* Sn2S3Se (P3m1), at 1 GPa: PBE+D3(BJ) (remark: without LO-TO splitting) highest-frequency Γ mode without LO–TO splitting 338 cm-1
* trigonal Al3B5N8 (P3m1, #156): PET-OMat-S (machine-learned potential) (remark: doubtful: it includes the strain energy of another functional's geometry) formation energy per atom -0.59 eV/atom
* CsKMgSe2 (P-4m2): r2SCAN average volume per atom 34.2 Å3/atom
* rhombohedral La2PbSnO6 (R-3, #148): PBEsol formation energy per atom -2.47 eV/atom
* Ga2PAs (C2): PBE D_calc 4.583 g cm⁻³, average nearest-neighbor distance 2.417 Å, unit-cell parameter a 5.624 Å, cell length b 16.87 Å, c 5.624 Å, β angle of the conventional unit cell 90.00 °
* tetragonal SrVBi2 (I4/mmm, #139): PBEsol unit-cell parameter a 4.546 Å, c 22.42 Å, D_calc 7.979 g cm⁻³, average nearest-neighbor distance 3.076 Å, distance from bismuth to the closest atom in its first coordination shell 2.810 Å, maximum first-shell bond length around bismuth 3.487 Å
* zinc-blende Si0.5Ge0.5 (F-43m, #216), biaxially strained by -1.5% in the (001) plane: HSE06 calculated band gap 0.97 eV; vs experiment: Si0.5Ge0.5 (alloy, amorphous): optical gap = 1.43 eV (film, hydrogenated a-Si,Ge:H, about 50 at.% Ge, magnetron sputtered, Tauc plot)
* chromium ditelluride (CrTe2), nanosheet, ε = +1.6% along the shortest lattice translation, zero transverse strain: PBE electronic DOS in a window of about ±0.2 eV centered on the Fermi energy 0.589 states/eV per atom, spin polarization near the Fermi level 67.68 %, maximum atom-resolved spin moment 2.699 μ_B
* Na4SnO4 (P-1): PBE0@PBE calculated band gap 4.49 eV
* anatase-type tin(IV) oxide, biaxially strained by -3% in the (100) plane: PET-OMAD-S (machine-learned potential) average volume per atom 13.2 Å3/atom; vs experiment: unstrained SnO2 (P42/mnm): volume = 11.92 Å³/atom (diffraction)
* rhombohedral InGaAl2O6 (R3, #146), pressurized to 4 GPa: PBEsol average volume per atom 9.6 Å3/atom
* orthorhombic Fe2OF3 (Cmcm, #63), biaxially strained by -1% in the (001) plane: PBE (remark: not the ground state) average volume per atom 12.0 Å3/atom